Simulation summary

Ti2HfMoC4 [C2/m], +1.5% biaxial strain in the (001) plane by r²SCAN => a-axis length 10.48 Å, length of lattice vector b 3.167 Å, cell length c 5.364 Å, mass per unit volume 7.926 g cm⁻³, average distance from each atom to its closest neighbor 2.177 Å, smallest first-neighbour distance of molybdenum 2.192 Å
S1 Sb2 Te2 [#8], 1.5 GPa by r2SCAN+D3(BJ) => a-axis length 14.82 Å, length of lattice vector b 4.077 Å, cell length c 9.448 Å, mass per unit volume 6.199 g cm⁻³, average distance from each atom to its closest neighbor 2.712 Å, smallest first-neighbour distance of tellurium 2.803 Å
Ge1 In4 S1 Te6 [#164], biaxially strained by -2% in the (0001) plane by r2SCAN+rVV10 => a-axis length 4.102 Å, cell length c 23.76 Å, mass per unit volume 6.376 g cm⁻³, average distance from each atom to its closest neighbor 2.863 Å, smallest first-neighbour distance of germanium 2.924 Å, longest Ge–neighbour distance in the first coordination sphere 2.924 Å
B1 Mn2 [#140], biaxially strained by +1.5% in the (001) plane by r²SCAN => a-axis length 5.097 Å, cell length c 4.024 Å, mass per unit volume 7.668 g cm⁻³, average distance from each atom to its closest neighbor 2.117 Å, smallest first-neighbour distance of manganese 2.169 Å, longest Mn–neighbour distance in the first coordination sphere 2.718 Å; vs expt.: unstrained B1 Mn2 (CuAl2 type, I4/mcm): a = 5.148, c = 4.208 Å (X-ray diffraction), density = 7.2 g/cm³ (directly measured, not X-ray, direct density measurement)
Ag1 Cs1 S3 [#15] by HSE06 => a-axis length 6.218 Å, length of lattice vector b 13.74 Å, cell length c 7.734 Å, mass per unit volume 3.639 g cm⁻³, average distance from each atom to its closest neighbor 2.428 Å, lattice angle β of the conventional cell 111.4 °
N3 Ti2 Y1 [#139] by r²SCAN => a-axis length 3.192 Å, cell length c 13.31 Å, mass per unit volume 5.549 g cm⁻³, average distance from each atom to its closest neighbor 2.091 Å, smallest first-neighbour distance of yttrium 2.257 Å, longest Y–neighbour distance in the first coordination sphere 2.348 Å
Al1 Pt6 Y2 [#12] by r²SCAN => a-axis length 9.600 Å, length of lattice vector b 5.579 Å, cell length c 6.244 Å, mass per unit volume 14.09 g cm⁻³, average distance from each atom to its closest neighbor 2.586 Å, lattice angle β of the conventional cell 104.2 °
Hg1 Pb3 S2 Se2 [#160] by PBEsol => a-axis length 4.186 Å, cell length c 40.44 Å, mass per unit volume 8.477 g cm⁻³, average distance from each atom to its closest neighbor 2.909 Å
Cr1 Ta11 [#65], biaxially strained by +2.4% in the (001) plane by r²SCAN => a-axis length 4.745 Å, length of lattice vector b 14.21 Å, cell length c 6.378 Å, mass per unit volume 15.77 g cm⁻³, average distance from each atom to its closest neighbor 2.806 Å, smallest first-neighbour distance of chromium 2.757 Å
ZrTiMn2Co2 [P-4m2] by PBEsol => a-axis length 4.770 Å, cell length c 6.760 Å, mass per unit volume 7.920 g cm⁻³, average distance from each atom to its closest neighbor 2.508 Å
ordered K0.5Na0.5TaO3 [#38] by PBEsol => a-axis length 7.937 Å, length of lattice vector b 5.614 Å, cell length c 5.614 Å, mass per unit volume 6.903 g cm⁻³, average distance from each atom to its closest neighbor 2.140 Å
Tl2Ni3Se4 [Fmmm] by HSE06 => a-axis length 6.051 Å, length of lattice vector b 10.49 Å, cell length c 13.29 Å, mass per unit volume 7.096 g cm⁻³, average distance from each atom to its closest neighbor 2.585 Å, smallest first-neighbour distance of thallium 3.514 Å
2H-SnS2 [P-3m1] by HSE06+D3 => a-axis length 3.648 Å, cell length c 6.080 Å, mass per unit volume 4.332 g cm⁻³, average distance from each atom to its closest neighbor 2.557 Å, smallest first-neighbour distance of tin 2.557 Å, longest Sn–neighbour distance in the first coordination sphere 2.557 Å; vs expt.: a = 3.646, c = 5.88 Å (CdI2 type), density = 4.47 g/cm³
B2 Fe3 In2 [#65], FM by PBEsol => a-axis length 2.920 Å, length of lattice vector b 19.68 Å, cell length c 2.855 Å, mass per unit volume 8.479 g cm⁻³, average distance from each atom to its closest neighbor 2.231 Å
MnP-type RhGe by r²SCAN => a-axis length 5.658 Å, length of lattice vector b 3.330 Å, cell length c 6.422 Å, mass per unit volume 9.636 g cm⁻³, average distance from each atom to its closest neighbor 2.475 Å, shortest interatomic distance involving Rh 2.475 Å; vs expt.: a = 5.704, b = 3.215, c = 6.504 Å (orthorhombic MnP-type, Pnma setting, single crystal X-ray diffraction, on the paper's own axes), density = 9.8 g/cm³
ordered Ga0.2Al0.8As0.8Sb0.2 [#44], biaxially strained by -1.5% in the (001) plane by HSE06 => a-axis length 4.023 Å, length of lattice vector b 4.023 Å, cell length c 29.22 Å, mass per unit volume 4.207 g cm⁻³, average distance from each atom to its closest neighbor 2.473 Å, smallest first-neighbour distance of arsenic 2.457 Å
ordered HgSn0.5Ge0.5Sb1.5P0.5 [#1] by PBEsol => a-axis length 6.242 Å, length of lattice vector b 6.281 Å, cell length c 7.508 Å, mass per unit volume 6.814 g cm⁻³, average distance from each atom to its closest neighbor 2.546 Å, smallest first-neighbour distance of antimony 2.651 Å
ferroelectric LiTaO3 [R3c] by HSE06 => a-axis length 5.140 Å, cell length c 13.78 Å, mass per unit volume 7.452 g cm⁻³, average distance from each atom to its closest neighbor 1.938 Å, smallest first-neighbour distance of tantalum 1.912 Å, longest Ta–neighbour distance in the first coordination sphere 2.063 Å; vs expt.: a = 5.153, c = 13.755 Å (rhombohedral), density = 7.4564 g/cm³ (single crystal)
Mo2 Pt1 Se8 V1 [#10] by r2SCAN+rVV10 => a-axis length 5.995 Å, length of lattice vector b 3.451 Å, cell length c 12.23 Å, mass per unit volume 7.018 g cm⁻³, average distance from each atom to its closest neighbor 2.529 Å, lattice angle β of the conventional cell 90.24 °
monoclinic LaTaO4 [P21/c] by r²SCAN => a-axis length 7.676 Å, length of lattice vector b 5.576 Å, cell length c 7.818 Å, mass per unit volume 7.771 g cm⁻³, average distance from each atom to its closest neighbor 2.032 Å, lattice angle β of the conventional cell 101.3 °; vs expt.: a = 7.63, b = 5.579, c = 7.822 Å (monoclinic P21/c, ceramic, 303 K, powder diffraction, on the paper's own axes)
Hf2 S4 Se2 Sn1 [#156], 0.5 GPa by HSE06+D3 => a-axis length 3.665 Å, cell length c 18.14 Å, mass per unit volume 5.995 g cm⁻³, average distance from each atom to its closest neighbor 2.569 Å, smallest first-neighbour distance of sulfur 2.529 Å, longest S–neighbour distance in the first coordination sphere 2.564 Å
C2 Cr4 Ga1 Ni1 [#187] by r²SCAN => a-axis length 2.825 Å, cell length c 12.24 Å, mass per unit volume 7.076 g cm⁻³, average distance from each atom to its closest neighbor 2.103 Å, smallest first-neighbour distance of nickel 2.530 Å, longest Ni–neighbour distance in the first coordination sphere 2.825 Å
BaGa [P-1] by r²SCAN => a-axis length 6.360 Å, length of lattice vector b 6.670 Å, cell length c 7.024 Å, mass per unit volume 5.135 g cm⁻³, average distance from each atom to its closest neighbor 3.002 Å
Sr4GaSi3 [Pmm2] by r²SCAN => a-axis length 4.147 Å, length of lattice vector b 4.791 Å, cell length c 11.51 Å, mass per unit volume 3.664 g cm⁻³, average distance from each atom to its closest neighbor 2.908 Å
Co5 Ni1 Pd4 [#156], +1% uniaxial deformation along [1-100] by PBEsol => a-axis length 2.631 Å, cell length c 20.73 Å, mass per unit volume 10.48 g cm⁻³, average distance from each atom to its closest neighbor 2.502 Å, smallest first-neighbour distance of nickel 2.427 Å, longest Ni–neighbour distance in the first coordination sphere 2.631 Å
V6Cu3Ag [Amm2], -1% biaxial strain in the (100) plane by r²SCAN => a-axis length 4.335 Å, length of lattice vector b 4.258 Å, cell length c 14.08 Å, mass per unit volume 7.720 g cm⁻³, average distance from each atom to its closest neighbor 2.526 Å, smallest first-neighbour distance of silver 2.529 Å
ZrSn2S2Se4 [Cm], at 2 GPa by HSE06+D3 => a-axis length 13.70 Å, length of lattice vector b 3.711 Å, cell length c 8.666 Å, mass per unit volume 5.489 g cm⁻³, average distance from each atom to its closest neighbor 2.605 Å, smallest first-neighbour distance of sulfur 2.537 Å
ordered Cd0.2Zn0.8Se0.2Te0.8 [#44] by r²SCAN => a-axis length 4.328 Å, length of lattice vector b 21.54 Å, cell length c 6.127 Å, mass per unit volume 5.601 g cm⁻³, average distance from each atom to its closest neighbor 2.592 Å
Ba2 Ni1 O6 Pt1 [#156] by PBEsol => a-axis length 5.620 Å, cell length c 5.144 Å, mass per unit volume 7.369 g cm⁻³, average distance from each atom to its closest neighbor 2.078 Å
B1 Ga1 N2 [#156], biaxially strained by -2% in the (0001) plane by PBEsol => a-axis length 2.816 Å, cell length c 4.815 Å, mass per unit volume 5.452 g cm⁻³, average distance from each atom to its closest neighbor 1.639 Å, smallest first-neighbour distance of nitrogen 1.504 Å, longest N–neighbour distance in the first coordination sphere 1.923 Å
O14 Sr5 V5 [#164] by PBE+U => a-axis length 5.744 Å, cell length c 11.73 Å
ordered Mg0.2Cd0.8S0.6Te0.4 [#160], +1.5% uniaxial deformation along [0001] by HSE06 => a-axis length 4.310 Å, cell length c 54.12 Å, mass per unit volume 4.722 g cm⁻³, average distance from each atom to its closest neighbor 2.622 Å, smallest first-neighbour distance of sulfur 2.550 Å, longest S–neighbour distance in the first coordination sphere 2.611 Å